DFT results

compound; space group; system; measured; functional; remark; computed band-gap energy [eV]
ordered In0.5Ga0.5P; P3m1, #156; (11-20) surface, 10.0-Å-thick slab; bulk In0.5Ga0.5P (alloy, F-43m): band gap 1.98 eV; WC; -; 1.38
H2CrO2; Cmc21, #36; ultrathin sheet, 1-layer-thick film; -; r2SCAN+rVV10; not the ground state; 1.10
ZrO2; Pca21; -; ZrO2 (P21/c): band gap 5.5 eV; DFT-PBEsol; -; 3.71
LiInO2 (lithium indium oxide); R-3m, #166; (11-20) surface, 7.9-Å-thick slab; bulk LiInO2 (tetragonal, I41/amd): band gap 4.0 eV (powder, UV-vis diffuse reflectance); DFT-r2SCAN; -; 1.89
Al2CO; P-6m2, #187; -; -; DFT-PBEsol; -; 1.75
AlInO3 (aluminum indium oxide); P63/mmc, #194; -; -; PBE0@PBE; -; 4.73
diamond cubic Si; -; (111) surface, film thickness: 18.8 Å, termination: H; bulk Si (cubic, Fd-3m): band gap 1.12 eV (298 K); WC; -; 0.76
BiSbTe3; R3m, #160; ultrathin sheet, 2L; -; PBE+D3; -; 0.46
pyrite-type PtSb2; Pa-3; -; band gap 0.11 eV (single crystal, thermal gap, resistivity); DFT-PBEsol; -; 0.00
AlGaAs2; P3m1; (11-20) surface, 16.0 Å film; -; HSE06@PBE; -; 1.72
MoB2 (molybdenum boride); -; slab model of the (11-20) surface, approx. thickness 11 Å, W instead of the outermost Mo; -; DFT-PBEsol; -; 0.00
ordered Al0.75Ga0.25As; P-43m, #215; -; Al0.75Ga0.25As (alloy, F-43m): band gap 2.0 eV (300 K, indirect, Schottky barrier photoresponse); B3LYP; -; 2.38
InGa2Al3P6 (indium gallium aluminum phosphide); Cm, #8; -; -; DFT-PBE; -; 1.55
rutile ZnF2; P42/mnm; (110) surface, 13.6 Å film; bulk ZnF2 (P42/mnm): band gap 7.0 eV; DFT-r2SCAN; -; 3.74
BiSbSe2I2; Pmc21, #26; ultrathin sheet, 1-layer-thick film; -; DFT-PBE; -; 1.52
Sc3In; -; (111) film, about 8 Å thick; -; DFT-PBEsol; -; 0.00
HfPt3S3Se5; Pm, #6; ultrathin sheet, 1-layer-thick film; -; r2SCAN+D3(BJ); -; 0.84
ferroelectric LiNbO3; R3c, #161; -; band gap 4.0 eV (approximate); DFT-r2SCAN; -; 3.93
3R-ZnIn2S4; -; ultrathin sheet, 1-layer-thick film; bulk ZnIn2S4 (R3m): band gap 2.86 eV (300 K, direct, allowed, optical); r2SCAN+D4; -; 0.00
NbO2 (niobium oxide); C2/m, #12; -; NbO2 (I41/a): band gap 0.88 eV; DFT-r2SCAN; -; 0.00
ordered In0.5Al0.5P0.5Sb0.5; R3m, #160; (11-20) surface, 4.3-Å-thick slab; -; HSE06@PBE; -; 2.30
ordered Sn0.5Ge0.5N; Ima2, #46; (010) surface, 11.5-Å-thick slab; -; HSE06@PBE; -; 1.19
cubic SrF2; Fm-3m, #225; (111) surface, 16.6-Å-thick slab; -; DFT-r2SCAN; -; 7.32
CdSiP2; -; slab model of the (11-20) surface, thickness ≈ 8 Å, indices referred to the ordered cell, Sb substituted for the outermost P; -; DFT-HSE06; -; 0.96
ordered Ge0.75Si0.25; R3m, #160; (11-20) surface, film thickness: 6.0 Å, termination: H; -; HSE06@PBE; -; 2.01
As3PNb4O16; P1; -; -; HSE06@PBE; -; 3.91
antiferrodistortive SrTiO3; -; -; band gap 3.22 eV (perovskite, single crystal, 8 K, photoluminescence); PBE0; -; 4.12
MgTe; Fm-3m; (110) surface, 4.2 Å film; bulk MgTe (F-43m): band gap 3.67 eV (2 K); DFT-r2SCAN; -; 1.99
ordered Mg0.5Zn0.5O; -; slab model of the (010) surface, film thickness ca. 11 Å, Miller–Bravais indices {10-10} in the underlying hexagonal lattice; -; DFT-PBEsol; -; 1.72
vacancy-ordered double perovskite Cs2TeCl6; -; -; optical gap 3.15 eV (powder, 300 K, UV-vis absorption); PBE+D3(BJ); -; 2.61
HfNbO4 (hafnium niobium oxide); P21/c, #14; (001) surface, 8.0-Å-thick slab; -; DFT-PBE; -; 0.00
FeCl3 (iron chloride); -; ultrathin sheet; -; HSE03; not the ground state; 2.56